PtPdSi (I-4m2) / PBEsol / atomic volume: 15.2 Å^3/atom
perovskite-type RbNbO3 (Amm2), -2.4% uniaxial strain along [001] / PBEsol / atomic volume: 13.2 Å^3/atom; vs measured: unstrained RbNbO3 (Amm2): volume 13.63 Å³/atom (300 K, diffraction)
MgZnSi2N4 (P2_1), uniaxial strain ∥ [001]: -1.5% / MACE-MPA-0 (machine-learned potential) / atomic volume: 10.7 Å^3/atom
Ga3PSb2 (Imm2), (010) biaxial strain, ε = -3.6% / PBEsol / atomic volume: 24.2 Å^3/atom
carborundum (P6_3mc), (0001) biaxial strain, ε = +1% / PBEsol / atomic volume: 10.5 Å^3/atom; vs measured: unstrained SiC (R3m): volume 10.33 Å³/atom (diffraction)
Cs2PtC2 (P-3m1) / r2SCAN / atomic volume: 29.3 Å^3/atom; vs measured: volume 28.71 Å³/atom (diffraction)
HfSiC2 (P3m1), ordered P3m1 structure with 12% unlike-atom pairs / MACE-MPA-0 (machine-learned potential) / atomic volume: 13.2 Å^3/atom
CuPt-ordered GaAlAs2 (R3m) / GFN1-xTB (tight binding) / atomic volume: 22.8 Å^3/atom
YScGaN3 (Imm2), (001) biaxial strain, ε = -1.5% / PBEsol / atomic volume: 11.5 Å^3/atom
Cr3Si-type Ti3Hg / PBEsol / atomic volume: 16.8 Å^3/atom; vs measured: volume 17.44 Å³/atom (diffraction)
CdZn3S2Te2 (Amm2), Imm2 order / PET-MAD-S 1.6 (machine-learned potential) / atomic volume: 25.3 Å^3/atom
In5P4As (I-4m2), (001) biaxial strain, ε = +1.5% / PBE+D4 / atomic volume: 26.7 Å^3/atom
PtCu5 (Cmmm), uniaxial strain ∥ [001]: +1% / r2SCAN / atomic volume: 12.2 Å^3/atom
NaLiSi2 (C2/c) / PET-OMat-S (machine-learned potential) / atomic volume: 25.5 Å^3/atom
GeHfO3 (Amm2) / r2SCAN / atomic volume: 13.7 Å^3/atom
Pt2Pd2GeSi3 (Pm), uniaxial strain ∥ [100]: -2.4% / r2SCAN / atomic volume: 15.2 Å^3/atom
BaGa2Al2 (Imm2) / PBEsol / atomic volume: 22.5 Å^3/atom
3R-gallium monoselenide, (0001) biaxial strain, ε = +1.5% / PBE+D3(BJ) / atomic volume: 25.0 Å^3/atom; vs measured: unstrained GaSe (P63/mmc): volume 24.24 Å³/atom (diffraction)
B2 ZnSc / PET-OMat-S (machine-learned potential) / atomic volume: 18.9 Å^3/atom; vs measured: volume 18.80 Å³/atom (diffraction)
NiZnS2 (C2/m) / PBEsol / atomic volume: 15.7 Å^3/atom
CdSnPAs (R3m), uniaxial strain ∥ [0001]: -0.8% / PBEsol / atomic volume: 26.7 Å^3/atom
cobalt(II) tantalate (C2/m), (001) biaxial strain, ε = -0.8% / PBEsol / atomic volume: 11.9 Å^3/atom; vs measured: unstrained CoTa2O6 (P42/mnm): volume 11.43 Å³/atom (diffraction)
Cd4S3Se (Pm) / PBEsol / atomic volume: 25.6 Å^3/atom
ZnHgSeTe (Pmm2), (001) biaxial strain, ε = +4.5% / PBEsol / atomic volume: 28.8 Å^3/atom
Ni2GeTi (Pmmn) / PBEsol / atomic volume: 12.4 Å^3/atom
In2GaAlS5O (Cm), uniaxial strain ∥ [010]: -3.6% / SevenNet-l3i5 (machine-learned potential) / atomic volume: 19.7 Å^3/atom
MgZnO2 (P3m1), ordered P3m1 structure with 17% unlike-atom pairs / PBEsol / atomic volume: 11.9 Å^3/atom
lutetium orthotantalate (P-4m2) / PET-OMat-S (machine-learned potential) / atomic volume: 11.2 Å^3/atom; vs measured: LuTaO4 (P2/c): volume 11.92 Å³/atom (diffraction)
Rb3TaNb2O9 (Cm) / PBEsol / atomic volume: 13.3 Å^3/atom
NiSi2 (I4/mcm), +0.8% biaxial strain in the (001) plane / PBEsol / atomic volume: 12.4 Å^3/atom; vs measured: unstrained NiSi2 (Fm-3m): volume 13.17 Å³/atom (diffraction)
SrYbMg4Sb4 (P2/m) / PBEsol / atomic volume: 28.3 Å^3/atom
Ba2SrTi3O9 (Cm) / PBEsol / atomic volume: 12.5 Å^3/atom